r²SCAN run on tetragonal HfCo₄Al₅ [P4/mmm] finished: volume per atom = 12.6 Å3/atom
r²SCAN run on monoclinic SnGe₅SeTe₅ [Cm], uniaxial [001] strain of +1.5% finished: volume per atom = 28.3 Å3/atom
vdW-DF-cx run on orthorhombic Cs₄F₃Br [Pmmm] finished: volume per atom = 32.1 Å3/atom
HSE06 run on β-Li3TaO4 [C2/c], +2% uniaxial strain along [001] finished: volume per atom = 9.4 Å3/atom; vs experimental value: unstrained Li3TaO4 (C2/c): volume = 9.43 Å³/atom (293 K, diffraction)
HSE06+D3(BJ) run on rhombohedral selenium [R3̄m], under 4 GPa pressure finished: volume per atom = 21.8 Å3/atom; vs experimental value: Se (P21/c) at ambient pressure: volume = 29.81 Å³/atom (299 K, diffraction)
PBEsol run on hexagonal Ti₄AuAsN₂ [P6̄m2] finished: volume per atom = 12.8 Å3/atom
MACE-MPA-0+D3(BJ) (machine-learned potential) run on tetragonal bismuth trioxide [P4̄2₁c], uniaxial [110] strain of -0.5% finished: volume per atom = 17.3 Å3/atom; vs experimental value: unstrained Bi2O3 (P-421c): volume = 16.91 Å³/atom (diffraction)
r2SCAN+D3(BJ) run on cubic krypton [Fm3̄m], under 6 GPa pressure finished: volume per atom = 30.1 Å3/atom
rev-vdW-DF2 run on trigonal Sc₃TeS₂ [P3̄m1], under 1 GPa pressure finished: volume per atom = 21.8 Å3/atom
PBEsol run on trigonal Ti₃TaSn₂ [P3̄m1] finished: volume per atom = 17.7 Å3/atom
PBEsol run on Sr3SnTe4 [Pmm2], -1% uniaxial strain along [001] finished: volume per atom = 35.0 Å3/atom
PBEsol run on rhombohedral CdHg₃MgTe₅ [R3m], under 4.5 GPa pressure finished: volume per atom = 31.4 Å3/atom
r²SCAN run on monoclinic In₃BP₂Sb₂ [Pm] finished: volume per atom = 23.3 Å3/atom
PBEsol run on Fe3Pt2PdNi6 [Pmm2] finished: volume per atom = 11.9 Å3/atom
r²SCAN run on MgV2O5 [Cmcm], at 6 GPa finished: volume per atom = 12.0 Å3/atom
LDA run on rhombohedral CaSn₂Bi₂ [R3̄m], -3% biaxial strain parallel to (101̄0) finished: volume per atom = 29.4 Å3/atom